| Compound | Symmetry | Case | experiment | Method | Remark | Result |
|---|---|---|---|---|---|---|
| MnFePt2 | Pmmm | +0.8% uniaxial strain along [010] | - | MACE-MPA-0 (machine-learned potential) | - | strain energy per atom 0.103 meV/atom; longitudinal stress in uniaxial tension (+) or compression (−) 0.297 GPa |
| LaWAs3 | R-3c | - | - | DFT-PBE | doubtful | mean density of states in a window of roughly ±0.2 eV centred on EF 0.437 states/eV per atom |
| AgCu3Co2Sb2 | R3m | - | - | DFT-PBEsol | - | average volume per atom 15.0 Å³ per atom |
| argutite (germanium(IV) oxide) | - | - | volume = 9.20 Å³/atom (diffraction) | DFT-PBE | - | average volume per atom 9.8 Å³ per atom |
| InBP2 | No. 160 | - | - | PET-OMat-S (machine-learned potential) | without LO-TO splitting | top zone-centre optical mode 732 1/cm |
| CdHfMoO6 | No. 149 | - | - | vdW-DF-C09 | - | average volume per atom 12.6 Å³ per atom |
| Zr4CN2 | No. 139 | uniaxial [110] strain of +3% | - | DFT (LDA) | - | average volume per atom 13.7 Å³ per atom |
| SrBaTi2O6 | No. 123 | (001) plane strained biaxially by +1% | SrBaTi2O6 (alloy, Pm-3m): smallest direct gap = 3.96 eV (film, optical transmittance) | PBE0 | - | calculated direct band gap 4.215 eV |
| Hf3Si3N8 | No. 5 | - | - | DFT-r2SCAN | - | electron band mass 0.69 m_e |
| Cs2ClBr | P4/mmm | +3.6% biaxial strain in the (001) plane, other dimensions held | - | DFT-PBEsol | without LO-TO splitting | top zone-centre optical mode 110 1/cm |
| CsCl-type CaTl | No. 221 | - | volume = 28.47 Å³/atom (diffraction) | DFT-PBEsol | - | average volume per atom 27.7 Å³ per atom |
| cubic perovskite barium metatitanate | - | optimized from Pm-3m input geometry | band gap = 3.41 eV (thermal gap from high-temperature equilibrium conductivity (above 600 C), conductivity minimum vs PO2) | DFT-r2SCAN | - | calculated Eg 2.17 eV |